r2SCAN predicts that Ca3 Co2 O7 in Cmc21 has a net magnetization of 0.00 μB/atom.

r²SCAN+rVV10 gives N3 Si1 Ti4 (10-10) in P63/mmc a specific surface energy of 1.96 J m⁻².

r2SCAN gives Ac1 Al12 (001) in I4/mmm a specific surface energy of 0.94 J m⁻².

the study of doping limits (r²SCAN+rVV10, against HSE06's band edges) gives As3 Ge2 Si1 in C2/m an n-type dopability limit below the conduction-band minimum (CBM) of -0.018 eV.

HSE06 gives kalsilite KAlSiO4 in P31c a calculated bandgap energy of 6.40 eV.

r2SCAN predicts that β-Li3VO4 has a calculated bandgap energy of 4.45 eV. As measured, Li3VO4 (Pmn21) has an optical gap of 3.87 eV (single crystal, UV-visible transmission edge).

r2SCAN gives As2 Ca2 Cd1 in Cm a net magnetization of 0.00 μB/atom.

vdW-DF3-opt2 predicts that RbKO in R-3m has a volumetric mass density of 3.33 g cm⁻³ and a ΔE vs. competing phases of 5 meV per atom.